Simulation summary

At the r2SCAN level, rock salt hafnium(IV) carbide (space group Fm$\bar{3}$m) shows a mean atomic volume of 12.5 Å3/atom. According to vdW-DF-cx, B2 RuAl (space group Pm-3m) has a mean atomic volume of 13.3 Å3/atom. Experimentally, it has a volume of 13.39 Å³/atom (diffraction). According to LDA, Hf$_{2}$Ge (space group I4/mcm) has a mean atomic volume of 18.3 Å3/atom. According to PBEsol, Ca$_{3}$NSb (space group Pm$\bar{3}$m) (+1.2% strain applied along the [001] axis) has a mean atomic volume of 22.3 Å3/atom. Experimentally, unstrained Ca3NSb (Pm-3m) has a volume of 22.87 Å³/atom (diffraction). At the r2SCAN level, beta-MoB (space group Cmcm) shows a mean atomic volume of 10.3 Å3/atom. Measurements on MoB (I41/amd) find a volume of 10.23 Å³/atom (diffraction). At the LDA level, chalcopyrite silver aluminum ditelluride shows a mean atomic volume of 29.1 Å3/atom. When it is measured, the volume is 29.31 Å³/atom (diffraction). According to PET-MAD-S 1.6 (machine-learned potential), AuScO$_{2}$ (space group P6$_{3}$/mmc) has a mean atomic volume of 13.9 Å3/atom. According to PBE, antifluorite dipotassium monoxide (space group Fm$\bar{3}$m) has a mean atomic volume of 22.7 Å3/atom. Experiment gives it a volume of 22.22 Å³/atom (diffraction). According to LDA, zinc blende indium mononitride has a mean atomic volume of 15.0 Å3/atom. Experimentally, InN (P63mc) has a volume of 15.39 Å³/atom (diffraction). At the PBEsol level, In$_{2}$Ca (space group P6$_{3}$/mmc) shows a mean atomic volume of 26.2 Å3/atom. At the r2SCAN level, NiRhAl2 (space group P4/mmm) shows a mean atomic volume of 12.5 Å3/atom. According to rev-vdW-DF2, Zn$_{5}$Sr (space group P6/mmm) has a mean atomic volume of 18.7 Å3/atom. Measurements on Zn5Sr (Pnma) find a volume of 19.59 Å³/atom (diffraction). At the LDA level, rhombohedral trinickel disulphide shows a mean atomic volume of 12.4 Å3/atom. In the lab, it shows a volume of 13.60 Å³/atom (diffraction). According to rev-vdW-DF2, graphite (C) (space group P63/mmc) has a mean atomic volume of 8.7 Å3/atom. In experiments on C (P63/mmc), the volume is 8.82 Å³/atom (diffraction). At the MACE-MPA-0 (machine-learned potential) level, GaSrGeH (space group P3m1) shows a mean atomic volume of 19.2 Å3/atom. According to PBEsol, Hg$_{2}$MgTe$_{3}$ (space group P3m1) has a mean atomic volume of 34.2 Å3/atom. At the PBE level, chalcopyrite silver gallium ditelluride shows a mean atomic volume of 31.6 Å3/atom. When it is measured, the volume is 29.51 Å³/atom (diffraction). According to PBE, CsCl-type InPd has a mean atomic volume of 18.0 Å3/atom. According to r2SCAN, AlWHfC (space group P$\bar{6}$m2) has a mean atomic volume of 14.6 Å3/atom. At the PET-OMAD-S (machine-learned potential) level, MoTa$_{2}$B$_{6}$ (space group R$\bar{3}$m) shows a mean atomic volume of 8.9 Å3/atom. According to PBE, theta-tantalum(III) nitride (space group P$\bar{6}$m2) (+0.75% strain applied along the [1$\bar{1}$00] axis) has a mean atomic volume of 11.0 Å3/atom. In the lab, unstrained TaN (P-6m2) shows a volume of 10.78 Å³/atom (diffraction). At the r2SCAN level, IrRuSi$_{2}$ (space group P4/mmm) shows a mean atomic volume of 12.9 Å3/atom. At the WC level, hexagonal molybdenum monophosphide shows a mean atomic volume of 14.2 Å3/atom. Measurements on MoP (P-6m2) find a volume of 14.35 Å³/atom (diffraction). At the PBEsol level, fcc palladium ((001) plane strained biaxially by -1%) shows a mean atomic volume of 14.5 Å3/atom. Measurements on unstrained Pd (Fm-3m) find a volume of 14.71 Å³/atom (diffraction). According to r2SCAN, Al$_{3}$Pt$_{2}$ (space group P$\bar{3}$m1) (-0.5% strain applied along the [0001] axis) has a mean atomic volume of 15.9 Å3/atom. At the PET-MAD-S 1.6 (machine-learned potential) level, Al$_{2}$PAs (space group P3m1) shows a mean atomic volume of 21.7 Å3/atom. According to rev-vdW-DF2, hexagonal dilithium peroxide (space group P6$_{3}$/mmc) has a mean atomic volume of 8.2 Å3/atom. As measured, it has a volume of 8.37 Å³/atom (diffraction). According to PW91, cubic zinc monoselenide ((001) plane strained biaxially by +2.25%) has a mean atomic volume of 24.0 Å3/atom. As measured, unstrained ZnSe (F-43m) has a volume of 22.55 Å³/atom (diffraction). According to PBEsol, Ga$_{2}$InP$_{3}$ (space group I$\bar{4}$m2) has a mean atomic volume of 21.8 Å3/atom. According to AM05, rutile zinc(II) fluoride has a mean atomic volume of 11.7 Å3/atom. When it is measured, the volume is 11.55 Å³/atom (diffraction). According to EAM (force field), AlCuNi (space group P3m1) (remark: doubtful: it relaxed to a cell whose proportions differ from the given one's by over 8%) has a mean atomic volume of 13.1 Å3/atom. According to r2SCAN, chalcopyrite-type LiPN$_{2}$ has a mean atomic volume of 9.2 Å3/atom. Measurements on it find a volume of 9.31 Å³/atom (diffraction).